WMoGe<sub>2</sub>As<sub>2</sub> in Cm, #8; hybrid DFT (HSE06) (remark: without spin-orbit coupling); theoretical energy band gap: 0.08 eV
Bi<sub>3</sub>FeO<sub>6</sub> (bismuth iron oxide) in Cmc2<sub>1</sub>, #36; r2SCAN+U; theoretical energy band gap: 2.28 eV
ZnBe<sub>15</sub>O<sub>16</sub> (zinc beryllium oxide) in P-4m2, #115; hybrid DFT (HSE06); theoretical energy band gap: 4.02 eV
Ba3SrSc2Ta2O12 in Pn-3m; HSEsol; theoretical energy band gap: 4.69 eV
KNaZnIn<sub>2</sub>O<sub>5</sub> in P3m1, #156; hybrid DFT (HSE06); theoretical energy band gap: 3.00 eV
ReTeSe in F-43m, #216; hybrid DFT (HSE06); theoretical energy band gap: 0.63 eV
KNbS<sub>2</sub> (potassium niobium sulfide) in R3m, #160; DD-r2SCANH with spin-orbit coupling; theoretical energy band gap: 1.25 eV
Cu<sub>2</sub>GaAlSe<sub>4</sub> (copper gallium aluminum selenide) in I-42m, #121; DD-RSH-CAM with spin-orbit coupling; theoretical energy band gap: 1.82 eV; vs observed: CuAl0.5Ga0.5Se2 (alloy): band gap 2.21 eV (single crystal, 10 K, from A exciton series, wavelength-modulated reflectivity)
Ti<sub>3</sub>NbC<sub>2</sub>N<sub>2</sub> in R-3m, #166; DFT (r2SCAN); theoretical energy band gap: 0.00 eV
Y2CF2 in P-3m1; DD-RSH-CAM with spin-orbit coupling; theoretical energy band gap: 2.30 eV
Rb<sub>2</sub>Ba<sub>3</sub>Ta<sub>2</sub>W<sub>2</sub>O<sub>15</sub> in P-3m1, #164; hybrid DFT (HSE06); theoretical energy band gap: 4.67 eV
Ge<sub>2</sub>Sb<sub>2</sub>Te<sub>3</sub> in R-3m, #166; rev-vdW-DF2; theoretical energy band gap: 0.00 eV
Ti2Ta2O9 in P2/m; hybrid DFT (HSE06); theoretical energy band gap: 3.07 eV
CdV<sub>2</sub>O<sub>4</sub> (cadmium vanadium oxide) in I4<sub>1</sub>/a, #88; r2SCAN+U; theoretical energy band gap: 1.41 eV
TlAuGeTe<sub>3</sub> in Cmcm, #63; hybrid DFT (HSE06); theoretical energy band gap: 0.00 eV
ScGa<sub>3</sub>O<sub>5</sub> (scandium gallium oxide) in C2/m, #12; hybrid DFT (HSE06); theoretical energy band gap: 3.83 eV
LiCuAs<sub>3</sub>P in P2<sub>1</sub>, #4; hybrid DFT (HSE06); theoretical energy band gap: 1.16 eV
HfZr<sub>3</sub>O<sub>8</sub> (hafnium zirconium oxide) in P1, #1; DD-r2SCANH with spin-orbit coupling; theoretical energy band gap: 6.22 eV
molybdenum disulfide in P-6m2, #187; HSE06+D3; theoretical energy band gap: 1.76 eV
ZnAl<sub>2</sub>SiN<sub>4</sub> in Pmn2<sub>1</sub>, #31; DD-r2SCANH with spin-orbit coupling; theoretical energy band gap: 6.07 eV
In<sub>3</sub>GaN<sub>4</sub> (indium gallium nitride) in Cm, #8; hybrid DFT (HSE06); theoretical energy band gap: 1.06 eV
platinum digermanide in Cmce, #64; optB86b-vdW; theoretical energy band gap: 0.00 eV; vs observed: PtGe2 (Pnnm): band gap 0 eV (metallic, no gap)
elpasolite cesium sodium bismuth chloride; G0W0 with spin-orbit coupling; theoretical energy band gap: 5.21 eV; vs observed: optical gap 3.42 eV (UV-vis absorption)
Ca8YBiS4F14 in P4mm; hybrid DFT (HSE06); theoretical energy band gap: 1.08 eV
dichromium pentoxide in C2/c, #15; hybrid DFT (HSE06); theoretical energy band gap: 0.09 eV
ZnGaSnAs<sub>3</sub> (zinc gallium tin arsenide) in P2<sub>1</sub>, #4; hybrid DFT (HSE06); theoretical energy band gap: 0.81 eV
KH in P63/mmc; hybrid DFT (HSE06); theoretical energy band gap: 4.30 eV
Hf<sub>4</sub>CN<sub>3</sub> in I4/mmm, #139; DFT (r2SCAN); theoretical energy band gap: 0.00 eV
silver astatide in F-43m, #216; r2SCAN+rVV10; theoretical energy band gap: 0.82 eV
Sr<sub>2</sub>BiScO<sub>6</sub> (strontium bismuth scandium oxide) in P2<sub>1</sub>/c, #14; DFT (r2SCAN); theoretical energy band gap: 2.66 eV
tetragonal Ba<sub>2</sub>YCu<sub>3</sub>O<sub>6</sub>; r2SCAN+U; theoretical energy band gap: 0.88 eV; vs observed: optical gap 1.7 eV (tetragonal, charge-transfer gap of semiconducting phase)
InGa<sub>3</sub>N<sub>4</sub> (indium gallium nitride) in P6<sub>3</sub>mc, #186; hybrid DFT (HSE06); theoretical energy band gap: 2.35 eV; vs observed: In0.25Ga0.75N (alloy, wurtzite, P63mc): band gap 2.71 eV (film, spectroscopic ellipsometry)